MACE-MPA-0 (machine-learned potential) gives Zr$_{2}$Mo$_{5}$CrN$_{8}$ [P2/m] (at 9 GPa) a volume of 10.2 Å³/atom.
SevenNet-0 (machine-learned potential) predicts that Zr$_{4}$RuPt$_{3}$Si$_{4}$ [Pm] (+1% uniaxial strain along [010]) has a volume of 16.6 Å³/atom.
PBE gives NaNiSe$_{2}$ [C2/c] a volume of 22.4 Å³/atom.
LDA predicts that AgAs2 [Pnnm] (remark: doubtful: it relaxed to a cell whose proportions differ from the given one's by over 8%) has a volume of 20.7 Å³/atom.
LDA gives SnCuO2 [P4mm] (remark: doubtful: it relaxed to a cell whose proportions differ from the given one's by over 8%) a volume of 13.5 Å³/atom.
MACE-MPA-0 (machine-learned potential) predicts that Ti4CN3 [Pmmm] (+3% biaxial strain in the (001) plane) has a volume of 10.1 Å³/atom.
PBEsol gives InTe$_{3}$ [R3m] a volume of 29.6 Å³/atom.
rVV10 predicts that GeHfN$_{2}$ [R$\bar{3}$m] has a volume of 13.2 Å³/atom.
PBE+D3(BJ) predicts that HfSnCl8 [P2] (-4.5% uniaxial strain along [100]) has a volume of 26.8 Å³/atom.
PET-MAD-S 1.6 (machine-learned potential) gives PdZnP$_{4}$ [Pc] a volume of 17.0 Å³/atom.
AM05 predicts that ScAuSi [P-6m2] (-1.5% biaxial strain in the (0001) plane) has a volume of 16.9 Å³/atom. Experiment gives unstrained ScAuSi (P-6m2) a volume of 17.42 Å³/atom (diffraction).
r²SCAN predicts that Sr$_{3}$ZrHfTiO$_{9}$ [Amm2] (at 3 GPa) has a volume of 13.2 Å³/atom.
SevenNet-l3i5 (machine-learned potential) gives KMo$_{2}$AgC$_{2}$ [P$\bar{6}$m2] (-1.5% uniaxial strain along [0001]) a volume of 16.1 Å³/atom.
PBE gives lead(II) sulfide [P6$_{3}$/mmc] a volume of 27.3 Å³/atom. Measurements on PbS (Fm-3m) find a volume of 25.98 Å³/atom (200 K, diffraction).
optB88-vdW predicts that Sn$_{4}$As$_{3}$ [R$\bar{3}$m] (+1.2% uniaxial strain along [1-100]) has a volume of 27.8 Å³/atom. Experimentally, unstrained Sn4As3 (R-3m) has a volume of 24.76 Å³/atom (diffraction).
MACE-MPA-0 (machine-learned potential) gives La$_{2}$YLuO$_{6}$ [P3m1] (-0.5% uniaxial strain along [0001]) a volume of 14.9 Å³/atom.
SCAN gives WZ indium phosphide a volume of 25.5 Å³/atom. As measured, InP (F-43m) has a volume of 25.03 Å³/atom (diffraction).
PET-OMAD-S (machine-learned potential) gives CSi$_{3}$ [P3m1] (+1.2% uniaxial strain along [0001]) a volume of 14.6 Å³/atom.
PBE gives LaCeCu$_{2}$Sn$_{2}$ [P$\bar{3}$m1] (-1.5% biaxial strain in the (11-20) plane) a volume of 23.9 Å³/atom.
r²SCAN predicts that Ga$_{3}$P$_{2}$As [I$\bar{4}$m2] has a volume of 21.0 Å³/atom.
PBEsol predicts that In$_{2}$NAs [P3m1] has a volume of 21.3 Å³/atom.
PBE gives monoclinic LiYO$_{2}$ a volume of 13.2 Å³/atom. Experiment gives it a volume of 12.87 Å³/atom (diffraction).
PBE+D3 predicts that zinc-blende gallium arsenide has a volume of 23.5 Å³/atom. Measurements on it find a volume of 22.59 Å³/atom (diffraction).
SevenNet-0 (machine-learned potential) predicts that Mg$_{4}$SSe$_{3}$ [Pm] (-1.2% uniaxial strain along [001]) has a volume of 25.9 Å³/atom.
MEAM (force field) gives Co$_{3}$Cu$_{2}$ [P3m1] (+1% biaxial strain in the (0001) plane) a volume of 11.6 Å³/atom.
GFN1-xTB (tight binding) predicts that HfTi4N5 [I4/m] (-4.5% biaxial strain in the (100) plane) has a volume of 8.9 Å³/atom.
rSCAN gives Sn$_{2}$SeTe [Cm] a volume of 30.6 Å³/atom.
PBE gives MnP-type nickel monosilicide [Pnma] (-1% biaxial strain in the (100) plane) a volume of 12.1 Å³/atom. As measured, unstrained NiSi (Pnma) has a volume of 12.15 Å³/atom (diffraction).
PBE predicts that TiPt$_{3}$Si$_{3}$Ge [Pm] has a volume of 16.0 Å³/atom.
EAM (force field) gives FeCo3Pt2 [P3m1] a volume of 12.5 Å³/atom.
Stillinger-Weber (force field) gives Zn4TeSSe2 [Pm] a volume of 23.6 Å³/atom.
SevenNet-l3i5 (machine-learned potential) predicts that TiNiSi$_{2}$ [P4/mmm] (-0.75% biaxial strain in the (010) plane) has a volume of 12.8 Å³/atom.